Crystal  Space group  experiment  Method  Remark  Highest zone-center phonon frequency [cm-1]
Hf3Cl10  P-1  -  r2SCAN+rVV10  without LO-TO splitting  359
KIn(OH)4  I-4  -  r2SCAN  without LO-TO splitting  3412
YTeBr  Pmmn  -  r2SCAN+D4  without LO-TO splitting  198
β-ZrNI  -  -  r2SCAN+rVV10  without LO-TO splitting  621
V2O5  P212121  V2O5 (layered V2O5 (PDF 41-1426), Pmmn): highest zone-centre phonon 996 cm⁻¹ (powder, operando Raman spectroscopy)  r2SCAN  without LO-TO splitting  1041
K2ZnSnSe4  I-42m  -  r2SCAN  without LO-TO splitting  253
LiVO3  C2/m  -  r2SCAN+rVV10  without LO-TO splitting  945
HfMo2O8  I-4m2  -  r2SCAN  without LO-TO splitting  991
Tl2WO4  P-3m1  -  r2SCAN  without LO-TO splitting  944
Na2Ga2S3  C2/m  -  r2SCAN  without LO-TO splitting  364
needle-like SrHfSe3  Pnma  -  r2SCAN+rVV10  without LO-TO splitting  235
RbYTe2  P63/mmc  -  r2SCAN+rVV10  without LO-TO splitting  195
Cs3BiBr6  P42/m  -  r2SCAN  without LO-TO splitting  155
K4Ba5W7O28  P-4  -  r2SCAN  without LO-TO splitting  942
RbTl2Cr3O12  C2/m  -  r2SCAN+rVV10  without LO-TO splitting  1028
PtN2  Pa-3  highest zone-centre phonon 892 cm⁻¹ (Raman)  r2SCAN  without LO-TO splitting  905
BeZrN2  P3m1  -  r2SCAN  without LO-TO splitting  871
Ca2SnO4  Pbam  -  r2SCAN  without LO-TO splitting  623
Er3CuSiS7  P63  -  r2SCAN+rVV10  without LO-TO splitting  566
Cs2PdCl4  P4/mmm  -  r2SCAN+rVV10  without LO-TO splitting  315
LiCuO2  C2/m  -  r2SCAN  without LO-TO splitting  666
K2TeSe2  Immm  -  r2SCAN  without LO-TO splitting  163
marcasite-type RuTe2  Pnnm  RuTe2 (Pa-3): highest zone-centre phonon 247 cm⁻¹ (single crystal, 80 K, far-infrared reflectance peak)  r2SCAN  without LO-TO splitting  236
Li3TlCl6  C2/m  -  r2SCAN+rVV10  without LO-TO splitting  332